Simulation summary

| formula | space group | system | expt. | functional | mean atomic volume [Å3/atom] |
|---|---|---|---|---|---|
| CrB-type calcium monosilicide | Cmcm, No. 63 | uniaxial strain ε = -1% along [100] | unstrained CaSi (Cmcm): volume 24.22 Å³/atom (diffraction) | HSE06 hybrid DFT | 23.6 |